According to r2SCAN meta-GGA, Ca2Fe3O7 (P-1) has a largest atomic moment of 3.74 μB, a magnetisation of 0.00 T and a lead of parallel spins over the best other order of -117 meV per magnetic atom. At the r2SCAN meta-GGA level, LaPdO3 (R-3c) (remark: the magnetic order is undecided) shows a net magnetic moment of 0.05 μB/atom. At the r2SCAN meta-GGA level, NaBeAlF6 (P-31c) shows a density of 3.04 g/cm³ and a cohesive energy of 5.02 eV/atom. According to r2SCAN+rVV10, Mg3PN (P63/mmc) has a volume of 16.5 Å³/atom. According to DFT (PBE), VWB3 (Cmcm) has a bulk modulus of 308 GPa. At the HSE06 hybrid DFT level, Ba2NBr (R-3m) shows a theoretical least direct gap of 1.91 eV. At the r2SCAN meta-GGA level, TiGeSb (P4/nmm) shows a volume of 18.8 Å³/atom. Measurements on TiGeSb (P4/nmm) find a volume of 18.76 Å³/atom (295 K, diffraction). According to r2SCAN meta-GGA, Zr6CuSn (Fm-3m) has a bulk modulus of 104 GPa.